crystal; space group; system; method; remark; result; experimental value
tetragonal gallium aluminum nitride (GaAl2N3); I-4m2, #119; -; rMGGAC; -; calculated minimum vertical band gap 4.118 eV; GaAl2N3 (alloy, P63mc): band gap = 4.87 eV (film, optical transmittance and reflectance)
tetragonal Cd2MgSTe2; I-4m2, #119; -; PBEsol0; -; calculated minimum vertical band gap 2.528 eV; -
orthorhombic indium gallium aluminum phosphide (In2GaAlP4); Amm2, #38; -; HISS+SOC; -; calculated minimum vertical band gap 2.293 eV; -
monoclinic Sr2SeS2; C2/m, #12; on the lattice of Ba2SeS2; GGA-PBEsol; -; calculated minimum vertical band gap 1.390 eV; -
tetragonal SrLa2S2H4; I4/mmm, #139; -; M06-2X; -; calculated minimum vertical band gap 4.986 eV; -
orthorhombic cadmium platinum oxide (Cd2PtO4); Pbam, #55; on the lattice of Ca2PtO4; HSE; -; calculated minimum vertical band gap 1.961 eV; -
cubic calcium gallium oxide (Ca4Ga6O13); I-43m, #217; on the lattice of Ca4Al6O13; LDA; -; calculated minimum vertical band gap 3.290 eV; -
trigonal lanthanum zirconium tantalum oxide (LaZrTaO6); P-31c, #163; -; evGW@r2SCAN; -; calculated minimum vertical band gap 7.276 eV; -
monoclinic Pb5SeTe4; C2/m, #12; +3% biaxial strain in the (010) plane; TASK; -; calculated minimum vertical band gap 1.613 eV; -
orthorhombic aluminum indium nitride (AlIn2N3); Imm2, #44; -; revTPSS; -; calculated minimum vertical band gap 0.438 eV; -
B3As2Sb; I-4m2; +4.5% shear strain between [001] and [110]; GGA-PBEsol; -; calculated minimum vertical band gap 0.682 eV; -
hexagonal barium gallium oxide (BaGa2O4); P6322, #182; on the lattice of BaAl2O4; HSE; -; calculated minimum vertical band gap 4.862 eV; -
rhombohedral Be2Zn3Se4Te; R3m, #160; -1% biaxial strain in the (11-20) plane; HSE; -; "calculated minimum vertical band gap 2.542 eV; strain energy per atom 1.824 meV atom⁻¹; mean in-plane stress (negative in compression) -1.354 GPa"; -
tetragonal potassium copper oxide (KCuO); I4/mmm, #139; -; HSE; -; calculated minimum vertical band gap 2.862 eV; -
rhombohedral Mg2SeTe; R-3m, #166; +1% uniaxial strain along [1-100]; DD-RSH-CAM; -; calculated minimum vertical band gap 2.067 eV; -
tetragonal Ag2GaBS4; I-4, #82; -; r²SCAN; -; calculated minimum vertical band gap 2.264 eV; -
rhombohedral lead tin oxide (Pb3SnO6); R-3, #148; +2% uniaxial strain along [11-20], other dimensions held; r2SCAN+rVV10; -; calculated minimum vertical band gap 1.728 eV; -
trigonal AlGa3Se4F4; P3m1, #156; -; vdW-DF3-opt2; -; calculated minimum vertical band gap 2.420 eV; -
rhombohedral gold lead arsenide (AuPbAs); R3m, #160; -; r²SCAN; -; calculated minimum vertical band gap 0.677 eV; -
orthorhombic indium niobium oxide (InNbO4); Pnc2, #30; -2.4% biaxial strain in the (001) plane; LDA; -; calculated minimum vertical band gap 3.464 eV; -
hexagonal aluminum indium gallium oxide (AlIn2GaO6); P-6m2, #187; on the lattice of ScIn2GaO6; HSE; -; calculated minimum vertical band gap 3.159 eV; -
monoclinic zirconium titanium oxide (ZrTiO4); C2, #5; -; HSE; -; calculated minimum vertical band gap 4.569 eV; ZrTiO4 (alloy, Pbcn): band gap = 3.65 eV (diffuse reflectance at room temperature)
trigonal Cd2ZnS2Te; P3m1, #156; -; HSE; -; calculated minimum vertical band gap 0.549 eV; -
BaAg2SiS4; I222; -; HSE; doubtful; "calculated minimum vertical band gap 2.625 eV; hole effective mass (harmonic mean over directions) 0.519 m_0"; BaAg2SiS4 (I-42m): smallest direct gap = 2.7 eV (powder, diffuse reflectance)
monoclinic gallium vanadium oxide (GaVO4); P2/c, #13; -; r²SCAN; -; calculated minimum vertical band gap 1.798 eV; -
tetragonal NaAgCdSnO4; I-4, #82; -; GW (G0W0@r2SCAN); -; calculated minimum vertical band gap 1.637 eV; -
orthorhombic barium cadmium magnesium telluride (BaCdMgTe3); Cmcm, #63; -; HSE; -; calculated minimum vertical band gap 1.675 eV; -
rhombohedral Ba4As2HBr; R-3m, #166; -; SOGGA; -; calculated minimum vertical band gap 1.208 eV; -
trigonal lithium silver iridium chloride (Li2AgIrCl6); P-3m1, #164; -; SCAN; -; calculated minimum vertical band gap 2.396 eV; -
monoclinic lead bismuth niobium oxide (Pb2BiNbO6); C2/m, #12; on the lattice of Ba2BiNbO6; TPSSh; -; calculated minimum vertical band gap 2.591 eV; -
monoclinic rubidium thallium indium oxide (Rb2TlInO4); P2/m, #10; -; TM; -; calculated minimum vertical band gap 1.511 eV; -
tetragonal KrH2; P42/mnm, #136; -; evGW0@r2SCAN; -; calculated minimum vertical band gap 13.82 eV; -